Within LDA, HfZrO4 in P-4m2 is found to have a static dielectric constant of 46. Measurements on Hf0.5Zr0.5O2 (ferroelectric orthorhombic, Pca21) find a static permittivity of 40 (film, 10 nm, C-V measurement).
PrHg2 in P6/mmm (+3.6% shear strain between [1-100] and [0001]) was studied in SCAN (remark: not the ground state; doubtful: it relaxed to a cell whose proportions differ from the given one's by over 8%), where its density of states within about 0.2 eV of the Fermi level equals 1.138 states/eV per atom, its mean Fermi velocity equals 2.596 10⁵ m/s, its spin polarisation near the Fermi level equals 66.64 %, its largest spin moment on one atom equals 2.230 μB, its energy relative to the unstrained cell equals -10.45 meV/atom and its shear stress equals 0.550 GPa.
ZnPbSTe in P4/mmm (at 0.5 GPa) was studied in r2SCAN, where its volume equals 25 Å³/atom.
WSnO5 in Pmm2 (at 4 GPa) was studied in r2SCAN, where its lattice constant a equals 3.794 Å, its lattice constant b equals 13.31 Å, its lattice constant c equals 3.803 Å, its density equals 6.614 g/cm³, its mean distance to the nearest neighbour equals 1.876 Å and its shortest distance from O to its first shell of neighbours equals 1.773 Å.
magnetite (ferrosoferric oxide) in Fd-3m was studied in PBEsol, where its lattice constant a equals 8.275 Å, its density equals 5.427 g/cm³, its mean distance to the nearest neighbour equals 1.907 Å, its shortest distance from O to its first shell of neighbours equals 1.857 Å and its longest distance from O to its first shell of neighbours equals 2.032 Å. Experimentally, it has a = 8.396 Å (inverse spinel) and a density of 5.2 g/cm³ (magnetite, synthetic).
Within PBE0, FeSi-type RuSi in P213 (+0.75% biaxial strain in the (001) plane) (remark: doubtful: the step to a band edge, which was taken from another method's bands, may not hold here) is found to have a theoretical smallest direct gap of 1.434 eV. Experimentally, unstrained RuSi (P213) has a band gap of 0.26 eV (electrical transport).
4H-carborundum in P63mc (-0.5% biaxial strain in the (0001) plane) was studied in PBEsol, where its energy relative to the unstrained cell equals 1.002 meV/atom and its mean in-plane stress, positive in tension equals -3.053 GPa.
Within PBE, CuLi2TeS3I in Cm (+2% biaxial strain in the (010) plane) is found to have a mean electron effective mass of 0.41 m_e.
Within PBE, Zr2HfCN2 in P3m1 (at 2 GPa) is found to have a density of states at the Fermi level of 0.312 states/eV per atom.
Within PBE, potassium aluminium molybdate (KAlMo2O8) in P-3m1 (-1.2% biaxial strain in the (0001) plane) is found to have a strain normal to the (0001) plane of 1.112 %.
Within MACE-MPA-0 (machine-learned potential), Zr3La4O12 in R-3 is found to have a formation energy of -3.6 eV/atom.
Within HSE06@PBE, SnZnHgS4 in I-4 (-1.5% uniaxial strain along [110]) is found to have a theoretical smallest direct gap of 2.182 eV.
Within rVV10, VFeS2Se2 in P-6m2 (on the lattice of FeTaS2Se2) is found to have a mean distance to the nearest neighbour of 2.433 Å and a mean distance from the V site to its 6 nearest neighbours of 2.424 Å.
BO2N in Pmm2 was studied in HSE06@PBE, where its theoretical smallest direct gap equals 2.512 eV.
Pt2BeSi in Fm-3m (on the lattice of Pt2BeGa) was studied in r2SCAN, where its density of states within about 0.2 eV of the Fermi level equals 0.416 states/eV per atom and its mean Fermi velocity equals 7.956 10⁵ m/s.
Within PBE, Hf2ZrTiN4 in Cmmm (+3.6% shear strain between [001] and [010]) is found to have a density of states within about 0.2 eV of the Fermi level of 0.373 states/eV per atom, an energy relative to the unstrained cell of 6.049 meV/atom and a shear stress of 4.728 GPa.